{"compound": "β-Mn2V2O7", "space_group": "C2/m", "system": "+2.4% uniaxial strain along [010]", "observed": "Mn2V2O7 (beta, monoclinic, C2/m): a = 6.713, b = 8.725, c = 4.969 Å (diffraction, on the paper's own axes); unstrained Mn2V2O7 (thortveitite type, C2/m): density 3.79 g/cm³ (pycnometry)", "method": "GGA-PBE", "lattice constant a [Å]": 6.355, "lattice constant b [Å]": 8.989, "lattice constant c [Å]": 5.024, "density [g/cm³]": 3.832, "mean distance to the nearest neighbour [Å]": 1.818, "shortest distance from V to its first shell of neighbours [Å]": 1.747}
{"compound": "monoclinic In₂Ge₂O₇", "system": "-1% [010] uniaxial strain", "method": "GGA-PBEsol", "lowest optical phonon at the zone centre (negative if imaginary) [cm⁻¹]": -52.90, "mean electronic relative permittivity": 3.940, "long-wavelength refractive index (mean over directions)": 1.985}
{"compound": "SiC", "space_group": "P63mc", "system": "started as P63mc (form 1)", "observed": "SiC (phase not stated): density 3.22 g/cm³ (298 K)", "method": "GGA-PBE", "lattice constant a [Å]": 3.095, "lattice constant c [Å]": 40.50, "density [g/cm³]": 3.172, "mean distance to the nearest neighbour [Å]": 1.895, "shortest distance from Si to another atom [Å]": 1.894}
{"compound": "W₂V₂S₃Se₅", "space_group": "P3m1", "method": "PBE+D3(BJ)", "density [g/cm³]": 7.176, "mean distance to the nearest neighbour [Å]": 2.440, "lattice constant a [Å]": 3.232, "lattice constant c [Å]": 24.57, "mean distance from the V site to its 6 nearest neighbours [Å]": 2.415}
{"compound": "Cd₂SSe", "space_group": "P4/mmm", "system": "-1.6% [001] uniaxial strain", "method": "GGA-PBEsol", "lowest optical phonon at the zone centre (negative if imaginary) [cm⁻¹]": 30.43}
{"compound": "AlB₂", "space_group": "P6/mmm", "observed": "density 3.19 g/cm³ (hexagonal, X-ray), a = 3.006, c = 3.255 Å", "method": "GGA-PBEsol", "density [g/cm³]": 3.177, "mean distance to the nearest neighbour [Å]": 1.947, "lattice constant a [Å]": 3.000, "lattice constant c [Å]": 3.258, "mean distance from the Al site to its 12 nearest neighbours [Å]": 2.378}
{"compound": "Hf₃SnO₈", "space_group": "P4̄m2", "method": "GGA-PBE", "volume [Å³/atom]": 11.5}
{"compound": "WMo₃Se₂Te₆", "space_group": "P3m1", "system": "[11̄00] axis strained by +3%, remaining dimensions unchanged", "method": "rev-vdW-DF2", "mean electron effective mass [m_e]": 0.79}
{"compound": "SnReS3Se", "space_group": "P3m1", "method": "DFT-LDA", "net magnetic moment [μB/atom]": 0.14}
{"compound": "h-ScN", "space_group": "P6₃/mmc", "system": "initial structure: P63/mmc", "observed": "ScN (Fm-3m): formation enthalpy -68 kcal/mol, or -1.47 eV/atom (298 K)", "method": "GGA-PBEsol", "formation energy [eV/atom]": -1.94}
{"compound": "HfSnGe2O8", "space_group": "Cm", "method": "PBEsol0", "calculated band gap [eV]": 4.49}
{"compound": "β-SnTe", "system": "(001) in-plane biaxial strain of +2%, no out-of-plane cell relaxation", "observed": "unstrained SnTe (NaCl type, Fm-3m): band gap 0.18 eV (300 K)", "method": "WC", "calculated band gap [eV]": 0.00}
{"compound": "BaSrTbTaO6", "space_group": "F-43m", "method": "GGA-PBE", "net magnetic moment [μB/atom]": 0.60}
{"compound": "HfTi₃N₄", "space_group": "Cmmm", "system": "under biaxial strain of -1% in the (001) plane", "method": "GGA-PBEsol", "volume [Å³/atom]": 9.7}
{"compound": "MnVSb₂", "space_group": "P3̄m1", "method": "DFT-LDA", "density of states within about 0.2 eV of the Fermi level [states/eV per atom]": 1.032, "mean Fermi velocity [10⁵ m/s]": 1.922, "spin polarisation near the Fermi level [%]": 19.82, "largest spin moment on one atom [μB]": 2.810}
{"compound": "HfSe₂", "system": "ultrathin sheet", "method": "GGA-PBE", "electron affinity [eV]": 4.94}
{"compound": "NbVNi₆", "space_group": "C2/m", "system": "-1% [001] uniaxial strain", "method": "GGA-PBE", "density of states within about 0.2 eV of the Fermi level [states/eV per atom]": 0.534}
{"compound": "AlBAs₂", "space_group": "R3m", "system": "at the lattice parameters of AlBP₂", "method": "SevenNet-l3i5 (machine-learned potential)", "bulk modulus [GPa]": 119}
{"compound": "La2TiRuO6", "space_group": "P4/mmm", "method": "SevenNet-0 (machine-learned potential)", "volume [Å³/atom]": 12.5}
{"compound": "Au₂ScGaS₄", "space_group": "P3̄m1", "method": "GGA-PBE", "elastic constant C13 [GPa]": 51.26, "elastic constant C33 [GPa]": 260.4, "elastic constant C44 [GPa]": 9.49, "Poisson's ratio (Hill average)": 0.356, "longitudinal speed of sound in a polycrystal [km/s]": 3.937, "transverse speed of sound in a polycrystal [km/s]": 1.859}
{"compound": "MgCd₃S₂Se₂", "space_group": "Cm", "system": "(001) in-plane biaxial strain of -3%, no out-of-plane cell relaxation", "method": "HSE06@PBE", "calculated smallest direct gap [eV]": 2.029}
{"compound": "Sc₃AlN₄", "space_group": "P4/mmm", "method": "r²SCAN", "remark": "without LO-TO splitting", "highest zone-center phonon frequency [cm-1]": 774}
{"compound": "TiTa3Co8", "space_group": "P3m1", "system": "-0.75% uniaxial strain along [0001]", "method": "GGA-PBE", "density of states within about 0.4 eV of the Fermi level [states/eV per atom]": 1.353}
{"compound": "HfTa₂TiO₈", "space_group": "Cmm2", "method": "GGA-PBEsol", "volume [Å³/atom]": 11.7}